HSE06 run on Cu2Cd2SSe3 (Cmmm), constrained to the Cu2Ge2SSe3 lattice finished: computed energy band gap = 0.00 eV
HSE06 run on SnPSe (Pnna), (001)-plane biaxial strain: -3%, cell clamped out of plane finished: computed energy band gap = 1.96 eV
r2SCAN50 run on tetragonal tungstic oxide (P4/nmm) finished: computed energy band gap = 4.72 eV; vs observed: WO3 (P21/c): band gap 2.75 eV (crystalline)
PBEsol run on CaYB2S6 (R-3), pressurized to 1 GPa finished: computed energy band gap = 0.00 eV
MN12-SX run on BaLaO6I (P312), constrained to the BaLuO6I lattice finished: computed energy band gap = 4.05 eV
MS-PBEl run on ScTa2Al4 (I4/mmm), constrained to the ScTa2Ga4 lattice finished: computed energy band gap = 0.00 eV
HSE06 run on Ba4Ir4Ga2SiGe (I4mm), on the lattice of Ca4Ir4Ga2SiGe finished: computed energy band gap = 0.00 eV
PBEsol run on La2MoO6 (I-42m), at 3 GPa finished: computed energy band gap = 3.53 eV; vs observed: La2MoO6 (I-42m) at ambient pressure: band gap 3.65 eV (powder, absorption edge from reflection spectrum)
mBEEF run on LaCu6As2 (P4/mmm), constrained to the SrCu6As2 lattice finished: computed energy band gap = 0.00 eV
HSE06+D3 run on C2F4 (P21/c), at 6 GPa finished: computed energy band gap = 6.99 eV
HSE06+D3(BJ) run on Pd4Te3SeBr8 (Cm) finished: computed energy band gap = 0.94 eV
PBEsol+SOC run on Mn4ZnGaC2 (P-6m2) finished: computed energy band gap = 0.00 eV
PBEsol run on SrAg2SnSe4 (I-42m) finished: computed energy band gap = 0.00 eV
r2SCAN run on ordered RuSi0.75Ge0.25 (R3), under uniaxial strain of -1.2% in the [1-100] direction finished: computed energy band gap = 0.21 eV
rev-vdW-DF2 run on Mg2AsN3 (Cmc21), +2.25% shear strain between [100] and [001] finished: computed energy band gap = 2.80 eV
HISS run on Fe2ZnSn4 (R-3m) (remark: not the ground state) finished: computed energy band gap = 0.00 eV
HSE06 run on 87R-SiC (R3m) finished: computed energy band gap = 2.89 eV; vs observed: SiC (hexagonal, P63mc): band gap 3.26 eV
HSE06 run on CdOsBr6 (R-3) finished: computed energy band gap = 0.00 eV
r2SCAN50 run on magnesium dicarbide (MgC2) (P4_2/mnm), (110) biaxial strain, ε = -0.75% finished: computed energy band gap = 6.46 eV
r2SCAN run on TaAg5 (C2/m) finished: computed energy band gap = 0.00 eV
HSE12s run on Ru2PdNiSiGe3 (P1), P1 order with 17% unlike pairs finished: computed energy band gap = 0.00 eV
HSE06 run on keatite (SiO2) (P43212), -0.75% uniaxial strain along [001] finished: computed energy band gap = 7.50 eV; vs observed: unstrained SiO2 (quartz, P3121): band gap 9.0 eV (approximate)
r2SCAN+SOC run on manganese disulphide (MnS2) (P6_3mc), udud magnetic order finished: computed energy band gap = 0.22 eV; vs observed: MnS2 (Pa-3): band gap 2.0 eV (approximate value quoted from Zhou et al.)
PBE0 run on Hg2MgSeTe2 (P3m1) finished: computed energy band gap = 1.13 eV